First-principles data

1. Mg3Y3PtCu2 (space group P-62m), at 4 GPa: DFT (LDA) volume 19.2 Å³/atom
2. face-centered cubic Sb: vdW-DF3-opt1 volume 26.9 Å³/atom; vs measured: volume 24.49 Å³/atom (diffraction)
3. MgSc₂Se₂Te₂ (space group C2, No. 5): DFT-r2SCAN volume 33.5 Å³/atom
4. C₈H₄N₂ (space group P2₁/c, No. 14): rVV10 volume 10.9 Å³/atom; vs measured: volume 11.77 Å³/atom (293 K, diffraction)
5. Xe (space group Im3̄m, No. 229), pressurized to 2 GPa: PET-OMat-S+D3(BJ) (machine-learned potential) volume 44.6 Å³/atom
6. ordered Sn₀.₆Si₀.₁Ge₀.₃ (space group Imm2, No. 44), pressurized to 2 GPa: DFT-r2SCAN volume 28.7 Å³/atom
7. Hf₂Nb₂Si₃ (space group C2/m, No. 12): DFT-PBEsol volume 17.4 Å³/atom
8. Mn₄Co₈Pb₃Si (space group R3̄m, No. 166): DFT-r2SCAN volume 13.2 Å³/atom
9. γ-TiCu (space group P4/nmm): EAM (force field) volume 14.8 Å³/atom; vs measured: volume 14.22 Å³/atom (diffraction)
10. V₂Cu₅Pd (space group P4̄m2, No. 115): SevenNet-l3i5 (machine-learned potential) volume 12.9 Å³/atom
11. SiGe (space group P3m1): revTPSS volume 21.5 Å³/atom
12. CrMn₂AlB₄ (space group Pmmm, No. 47): MACE-MPA-0 (machine-learned potential) volume 8.6 Å³/atom
13. V₃MoC₄ (space group P4/mmm, No. 123): GFN1-xTB (tight binding) volume 9.0 Å³/atom
14. C6H10N22O4 (space group P-1), at 3 GPa: PET-OMAD-S+D3(BJ) (machine-learned potential) volume 8.4 Å³/atom; vs measured: C6H10N22O4 (P-1) at ambient pressure: volume 10.11 Å³/atom (173 K, diffraction)
15. thoreaulite (Ta₂SnO₆), +2% [010] uniaxial strain: DFT-r2SCAN volume 13.1 Å³/atom; vs measured: unstrained Ta2SnO6 (Cc): volume 12.85 Å³/atom (diffraction)
16. PbSb₂O₆ (space group Pmma, No. 51): DFT-PBEsol volume 13.7 Å³/atom; vs measured: PbSb2O6 (P-31m): volume 14.54 Å³/atom (diffraction)